In experiments on C4H4N6S2 (C2/c) at ambient pressure, the volume is 11.82 Å³/atom (293 K, diffraction). Calculations on C4H4N6S2 (C2/c) (at 2 GPa) with MACE-MPA-0+D3(BJ) (machine-learned potential) (remark: doubtful: it relaxed to a cell whose proportions differ from the given one's by over 8%) yield a volume per atom of 11.3 Å3/atom. With MACE-MPA-0 (machine-learned potential), we obtain for FeAlSi (C2/m) a volume per atom of 13.7 Å3/atom. Calculations on In4AlP4Sb (Imm2) with MS0 yield a volume per atom of 26.3 Å3/atom. Calculations on HfMoCN (P3m1) with DFT (PBEsol) yield a volume per atom of 11.1 Å3/atom. With DFT (PBEsol), we obtain for Sr2Zn3Ga4Si (P-4m2) (+1.6% biaxial strain in the (001) plane) a volume per atom of 20.0 Å3/atom. With TM, we obtain for RhNiP (P4/nmm) a volume per atom of 11.7 Å3/atom. Calculations on Cu2HgSnSTe3 (Cm) (+2% uniaxial strain along [010]) with PET-OMAD-S (machine-learned potential) yield a volume per atom of 27.3 Å3/atom. With DFT (PBEsol), we obtain for InAuAs2 (C2/m) (-0.8% biaxial strain in the (001) plane) a volume per atom of 21.4 Å3/atom. Calculations on TiMn4Mo5 (P4/mmm) with PET-OMat-S (machine-learned potential) yield a volume per atom of 13.9 Å3/atom. Calculations on Cu2HgSiSTe3 (Cm) with SevenNet-0 (machine-learned potential) yield a volume per atom of 26.5 Å3/atom. With DFT (LDA), we obtain for Hf2Ti2IrCu (P4/mmm) (-2.4% biaxial strain in the (001) plane) a volume per atom of 15.7 Å3/atom. With DFT (r2SCAN), we obtain for ordered Sn0.5Ge0.5Se (Pmmm) a volume per atom of 24.8 Å3/atom. When Cu2ZnSnS4 (I-4) is measured, the volume is 20.02 Å³/atom (293 K, diffraction). Calculations on Cu2ZnSnS4 (Ama2) with DFT (PBEsol) yield a volume per atom of 19.5 Å3/atom. With PET-OMAD-S (machine-learned potential), we obtain for pyrochlore Bi2Sn2O7 (Fd-3m) (-1% biaxial strain in the (110) plane) a volume per atom of 13.5 Å3/atom. Calculations on Ag2CdZn3Ga2S8 (P1) (at 6 GPa) with DFT (PBEsol) yield a volume per atom of 19.3 Å3/atom. Calculations on LaLuCl2Br4 (C2) with rev-vdW-DF2 yield a volume per atom of 34.7 Å3/atom. Calculations on ordered Cd0.5Hg0.5S (Pna21) (+0.75% biaxial strain in the (001) plane) with PET-OMat-S (machine-learned potential) yield a volume per atom of 26.8 Å3/atom. Calculations on Cr4TiC5 (R-3m) with DFT (r2SCAN) yield a volume per atom of 9.1 Å3/atom. In experiments on unstrained CdF2 (Fm-3m), the volume is 13.03 Å³/atom (diffraction). With DFT (r2SCAN), we obtain for cotunnite-type CdF2 (+2% biaxial strain in the (010) plane) a volume per atom of 12.3 Å3/atom. With PET-MAD-S 1.6 (machine-learned potential), we obtain for Hg2SnGeBi3P (P1) a volume per atom of 32.8 Å3/atom. With DFT (PBEsol), we obtain for Ti2CrIr2NiAl2 (P-4m2) a volume per atom of 13.4 Å3/atom. With HISS, we obtain for ScMnGe (Pnma) (remark: not the ground state) a volume per atom of 18.3 Å3/atom. With DFT (PBEsol), we obtain for Sr2ScNbO6 (I4/m) a volume per atom of 12.9 Å3/atom. Calculations on Pt2AuTe6 (P-31m) with DFT (r2SCAN) yield a volume per atom of 25.8 Å3/atom. With MACE-MPA-0+D3(BJ) (machine-learned potential), we obtain for C3H7PO2 (P-1) (at 4 GPa) a volume per atom of 8.8 Å3/atom. Calculations on C6H12Te2 (P-1) with rVV10 yield a volume per atom of 11.4 Å3/atom. Calculations on HfSnPtS6 (P3m1) with r2SCAN+D3(BJ) yield a volume per atom of 21.3 Å3/atom. In the lab, ZnWO4 (P2/c) shows a volume of 11.07 Å³/atom (293 K, diffraction). With DFT (PBEsol), we obtain for ZnWO4 (C2) a volume per atom of 11.4 Å3/atom. With rVV10, we obtain for CSe2 (Pbcn) (at 3 GPa) a volume per atom of 23.5 Å3/atom. With PET-OMat-S (machine-learned potential), we obtain for Fe2V2O7 (C2/c) a volume per atom of 14.5 Å3/atom. Calculations on Pb2MnWO6 (C2/m) with CHGNet 0.3.0 (machine-learned potential) yield a volume per atom of 13.8 Å3/atom. Measurements on BaCrO4 (Pnma) at ambient pressure find a volume of 15.38 Å³/atom (diffraction). With CHGNet 0.3.0 (machine-learned potential), we obtain for BaCrO4 (I41/a) (at 5 GPa) a volume per atom of 15.2 Å3/atom.